LDA predicts that the Hf-Mn-Co compound Hf₂MnCo₃ (R3̄m) (-0.5% biaxial strain in the (0001) plane) has an energy relative to the unstrained cell of 0.746 meV/atom and a mean in-plane stress, positive in tension of -1.793 GPa.
B3LYP gives TaNb2VO10 (Cm) (at 8 GPa) a calculated smallest direct gap of 3.220 eV.
r2SCAN predicts that La2PdGa3 (Fmmm) has a volume of 23.5 Å³ per atom.
HSE06+D3 gives the bismuth indium sulfide Bi₃InS₆ (R3m) a calculated band gap of 1.60 eV.
PBEsol predicts that Ge₄Si₇C (Pm) has a density of states within about 0.4 eV of the Fermi level of 0.092 states/eV per atom.
LDA predicts that the calcium lead oxide Ca₄PbO₅ (I4) has a calculated band gap of 2.32 eV.
r2SCAN gives the Hf-Sn compound Hf₃Sn (Cmcm) a formation energy of -0.25 eV per atom.
HSE06 predicts that ZnN₄H₈Cl₂ (C2/m) has an onset of strong absorption (10 per μm) of 6.800 eV, a reflectance at 589 nm of 6.404 %, a refractive index at 589 nm of 1.678, an extinction coefficient at 589 nm of 0.000, a refractive index at 193 nm of 2.016 and an extinction coefficient at 193 nm of 0.009.
r2SCAN predicts that the Ti-Co compound Ti₂Co (I4/mmm) (+2.4% uniaxial strain along [110], other dimensions held) has a density of states within about 0.2 eV of the Fermi level of 0.781 states/eV per atom, a mean Fermi velocity of 3.313 10⁵ m/s, a spin polarisation near the Fermi level of 4.55 %, a largest spin moment on one atom of 1.299 μB, an energy relative to the unstrained cell of 4.784 meV/atom and a uniaxial stress, positive in tension of 5.281 GPa.
When MnAs2O6 (P-31m) is measured, a = 4.796, c = 4.692 Å (neutron powder diffraction). r2SCAN predicts that MnAs₂O₆ (P3̄1m) has a density of 5.308 g/cm³, a mean distance to the nearest neighbour of 1.878 Å, a lattice constant a of 4.815 Å, a lattice constant c of 4.686 Å and a mean distance from the As site to its 6 nearest neighbours of 1.837 Å.
HSE06 predicts that the Ba-In compound BaIn (Pm3̄m) has a formation energy of -0.44 eV per atom.
HSE06 predicts that LiMgLa₂Ru₂Si₄ (C222) (+1.5% biaxial strain in the (001) plane) has a calculated band gap of 0.00 eV.
r2SCAN predicts that Ti4Co2AgIn4 (P2/m) (-2.4% biaxial strain in the (001) plane) has a longest distance from Ti to its first shell of neighbours of 2.506 Å and a strain normal to the (001) plane of 1.972 %.
r2SCAN gives La2Ni3MnGa4 (P-4m2) a formation energy of -0.52 eV per atom.
HSE06 gives the rubidium chromium vanadium chloride RbCrVCl₆ (P3̄1c) (+1.5% biaxial strain in the (0001) plane) a volume of 29.0 Å³ per atom.
HSE06 gives the calcium platinum oxide Ca₂PtO₄ (Cmmm) (at 12 GPa) a longest distance from Pt to its first shell of neighbours of 2.031 Å and a change in volume of -8.973 %.
LDA gives Y6FeAs2 (P-62m) an elastic Debye temperature of 290.0 K.
DSH predicts that KCO₂H (Cmcm) has a calculated smallest direct gap of 9.274 eV.
evGW0@r2SCAN gives HfGeO₄ (C2/m) (on the lattice of TiGeO4) a calculated smallest direct gap of 6.735 eV and a median energy of the optical transitions of 13.23 eV.
r2SCAN predicts that quaternary Heusler MnFeCoGa (F4̄3m) (+1.5% biaxial strain in the (001) plane, other dimensions held) has a mean distance to the nearest neighbour of 2.526 Å, a shortest distance from Mn to its first shell of neighbours of 2.526 Å and a longest distance from Mn to its first shell of neighbours of 2.526 Å.
PBEsol gives the Ni-Cu-Zn compound NiCu₆Zn (P4/mmm) (-1.5% biaxial strain in the (001) plane) a volume of 11.3 Å³ per atom.
Measurements on unstrained RbCdCl3 (Pnma) find a refractive index of 1.736 (powder, at 589 nm, greatest principal value, grain immersion in white light). HSE06+BSE predicts that the rubidium cadmium chloride RbCdCl₃ (Pm3̄m) (on the lattice of RbMnCl3) has a refractive index at 589 nm with excitons of 1.905.
SevenNet-0 (machine-learned potential) predicts that the cadmium mercury zinc sulfide Cd₂HgZnS₄ (Cm) has a volume of 24.9 Å³ per atom.
LDA predicts that the Hf-Zr-Mn compound HfZr₂Mn₃ (P3̄m1) (spins ferromagnetic) has a magnetic moment of 0.42 μB per atom.
rSCAN predicts that the Hg-Pt-Ga compound Hg₂Pt₂Ga (Immm) (remark: doubtful: it includes the strain energy of another functional's geometry) has a formation energy of -0.24 eV per atom.
WC gives Hf₂GeSiO₈ (P4̄m2) (+1.5% biaxial strain in the (001) plane) a hole mass (harmonic mean over directions) of 2.980 m_e, an energy relative to the unstrained cell of 4.632 meV/atom and a mean in-plane stress, positive in tension of 4.226 GPa.
HSE06+BSE predicts that wolframite-type ScNbO4 (P2/c) has a binding energy of the lowest direct exciton of 0.832 eV, an energy of the lowest bright exciton of 4.463 eV and a refractive index at 589 nm with excitons of 2.300.
HSE06 gives the nickel cobalt germanide NiCo₆Ge (P6̄m2) (remark: doubtful: it includes the strain energy of another functional's geometry) a formation energy of -0.04 eV per atom.
PBEsol predicts that the Zr-Cu compound Zr₅Cu₃ (P4/mmm) (+1% biaxial strain in the (001) plane) has a reflectance at 589 nm of 57.77 %, a refractive index at 589 nm of 3.083, an extinction coefficient at 589 nm of 3.539, a refractive index at 193 nm of 1.248 and an extinction coefficient at 193 nm of 2.042.
MS-B86bl gives the hafnium niobium oxide HfNb₃O₈ (R3̄m) (+1% biaxial strain in the (0001) plane) a calculated band gap of 0.00 eV.
r2SCAN gives ThCuPO (P4/nmm) a density of states within about 0.2 eV of the Fermi level of 0.035 states/eV per atom.
MS2 gives the cesium gold phosphide Cs₂AuP (Cmcm) a hole mass (harmonic mean over directions) of 0.885 m_e.